Simulation summary

| compound | symmetry | system | theory | θD from the mean sound velocity [K] | measured |
|---|---|---|---|---|---|
| tetragonal ordered Li3Sb0.5As0.5 | P4/mmm, no. 123 | periodic 1/1 multilayer | GGA-PBEsol | 411.0 | - |
| orthorhombic BaMg2O3 | Immm, no. 71 | - | GGA-PBEsol | 515.8 | - |
| loellingite FeAs2 | - | - | GGA-PBEsol | 534.6 | Debye temperature = 510 K (single crystal, calorimetric, specific heat) |
| rhombohedral Na2SrPbI6 | R3, no. 146 | - | GGA-PBEsol | 102.9 | - |
| tetragonal MgAg2GeS4 | I-4, no. 82 | - | GGA-PBEsol | 244.2 | - |
| triclinic PbHg2MgTeS3 | P1, no. 1 | - | PET-MAD-S 1.6 (machine-learned potential) | 140.4 | - |
| trigonal SrGaPO | P3m1, no. 156 | - | GGA-PBEsol | 371.5 | - |
| Na2MgZnAs2 | P-4m2 | - | HSE | 288.7 | - |